First-principles data

PET-MAD-S 1.6 (machine-learned potential) gives KScGeBr3Cl3 (P1) a mean atomic volume of 31.9 Å³ per atom. MACE-MPA-0 (machine-learned potential) predicts that AgCuMgSnTe4 (No. 82) (-1% [001] uniaxial strain) has a mean atomic volume of 32.6 Å³ per atom. PET-OMat-S (machine-learned potential) gives Au2InGaSeTe3 (P1) (at 6 GPa) a mean atomic volume of 26.0 Å³ per atom. Stillinger-Weber (force field) predicts that ordered Zn0.75Cd0.25S0.25Se0.5Te0.25 (No. 6) has a mean atomic volume of 24.7 Å³ per atom. r2SCAN meta-GGA predicts that Ta4Mo (R-3m) (+0.75% uniaxial strain along [11-20]) has a mean atomic volume of 17.5 Å³ per atom. r2SCAN meta-GGA gives Na2SrAsF (No. 123) a mean atomic volume of 21.0 Å³ per atom. SCAN0 predicts that NaInSeTe (No. 160) has a mean atomic volume of 34.1 Å³ per atom. SevenNet-0 (machine-learned potential) gives Ba3PbSn2O9 (P-3m1) a mean atomic volume of 15.3 Å³ per atom. Measurements on InPO4 (Cmcm) find a volume of 11.75 Å³/atom (diffraction). OFR2 gives CrVO4-type InPO4 (Cmcm) (remark: doubtful: it relaxed to a cell whose proportions differ from the given one's by over 8%) a mean atomic volume of 11.4 Å³ per atom. HSE12s predicts that LuNi4Ge (No. 216) has a mean atomic volume of 13.1 Å³ per atom. r2SCAN meta-GGA predicts that SrZnPtO4 (No. 10) has a mean atomic volume of 13.8 Å³ per atom. PET-OMAD-S+D3(BJ) (machine-learned potential) predicts that Hg2Cd2Se3Te (Pm) has a mean atomic volume of 28.9 Å³ per atom. DFT-LDA predicts that ZrNb2C2 (Immm) has a mean atomic volume of 13.6 Å³ per atom. PET-MAD-S 1.6 (machine-learned potential) gives ordered PbS0.25Se0.5Te0.25 (No. 123) a mean atomic volume of 30.4 Å³ per atom. r²SCAN+SOC gives MoAlSb (No. 107) a mean atomic volume of 17.0 Å³ per atom. PET-OMat-S (machine-learned potential) predicts that V3C (No. 63) has a mean atomic volume of 10.9 Å³ per atom. When WAlO4 (C2/m) is measured, the volume is 9.78 Å³/atom (diffraction). HSE06 hybrid DFT predicts that WAlO4 (No. 12) has a mean atomic volume of 9.8 Å³ per atom. HSE06 hybrid DFT predicts that ordered Ba0.25Sr0.75GaSi (No. 187) has a mean atomic volume of 24.7 Å³ per atom. SCAN+rVV10 gives ordered In0.25Ga0.25Al0.5N (No. 160) (-1.2% (0001) biaxial strain) a mean atomic volume of 11.6 Å³ per atom. DFT (PBEsol) predicts that SrTi2N3 (Immm) has a mean atomic volume of 12.2 Å³ per atom. r2SCAN meta-GGA predicts that vacancy-ordered double perovskite Cs2HfBr6 (Fm-3m) has a mean atomic volume of 36.6 Å³ per atom. PET-MAD-S 1.6 (machine-learned potential) predicts that Ti7Ir (No. 200) has a mean atomic volume of 16.4 Å³ per atom. Measurements on unstrained Ti (P63/mmc) find a volume of 17.64 Å³/atom (diffraction). HSEsol predicts that ω-titanium (+1.5% [0001] uniaxial strain) has a mean atomic volume of 16.6 Å³ per atom. MS2 gives AgGa3As2Te2 (No. 115) a mean atomic volume of 26.3 Å³ per atom. r2SCAN meta-GGA gives Nb3C2P (No. 194) a mean atomic volume of 12.8 Å³ per atom. r2SCAN meta-GGA gives Cs4BaSr3Bi4 (I-42m) (+1.6% biaxial strain in the (001) plane) a mean atomic volume of 52.8 Å³ per atom. r2SCAN meta-GGA gives CdHgZn5O7 (No. 160) a mean atomic volume of 13.0 Å³ per atom. DFT (PBEsol) gives Hg6S5Te (P3m1) a mean atomic volume of 26.8 Å³ per atom. TM predicts that AsGa2Al2N5 (No. 160) has a mean atomic volume of 11.7 Å³ per atom. PET-OMat-S (machine-learned potential) predicts that NaAsSe3 (C2/m) (remark: doubtful: it relaxed to a cell whose proportions differ from the given one's by over 8%) has a mean atomic volume of 29.3 Å³ per atom. PET-OMAD-S (machine-learned potential) predicts that Pd2Ag2Al (Fmmm) has a mean atomic volume of 15.1 Å³ per atom. HSE06 hybrid DFT gives AgCuZnSiSe4 (I-4) a mean atomic volume of 23.0 Å³ per atom.